Computed values

HSE run on MgIn2CdCl6 (R3) finished: calculated band gap Eg = 3.45 eV
r²SCAN run on PdSn (Pnma), -0.8% uniaxial strain along [010] finished: mean atomic volume = 19.5 Å³/atom [expt.: unstrained PdSn (Pnma): volume 18.74 Å³/atom (diffraction)]
HSE run on Tl2LiTiCl6 (P-3m1), fixed K2LiTiCl6 cell finished: largest atomic spin magnetic moment = 0.860 μ_B
r²SCAN run on CdMn2Rh3 (P4/mmm) finished: reflectance at 589 nm = 56.48 %, refractive index at a wavelength of 589 nm = 2.725, absorption index k at 589 nm = 3.342, refractive index at a wavelength of 193 nm = 0.949, absorption index k at 193 nm = 1.840
PET-OMat-S (machine-learned potential) run on WCoNi2Al4 (P4/mmm) (remark: doubtful: it relaxed to a cell whose proportions differ from the given one's by over 8%) finished: lowest zone-center optical phonon frequency (negative if imaginary) = 63.37 cm^-1
WC run on Zr3Hf5Si8 (Pm) finished: DOS within ~0.4 eV of EF = 0.285 states/eV per atom
GGA-PBEsol run on HfZr3Sb2As2 (P3m1) finished: ΔEf = -1.00 eV per atom
DFT-LDA run on FeNb2S6 (Cm) finished: CBM effective mass = 0.49 mₑ
r²SCAN run on LaAgSbF (P4/nmm), -3% uniaxial strain along [001] finished: mean atomic volume = 21.2 Å³/atom
rev-vdW-DF2 run on NiGa2S4 (C2/m) finished: unit cell dimension a = 6.271 Å, b = 3.609 Å, lattice constant c = 12.02 Å, mass density = 3.986 g/cc, mean nearest-neighbor separation = 2.286 Å, conventional unit cell angle β = 90.18 degrees
HSE run on Rb3CoH6 (Fm-3m), +1.2% isotropic strain within the (111) plane finished: mean atomic volume = 15.8 Å³/atom
GW (G₀W₀@HSE06) run on PtSn4S8Se2 (P3m1) finished: calculated smallest valence-to-conduction band gap at the same k-point = 2.319 eV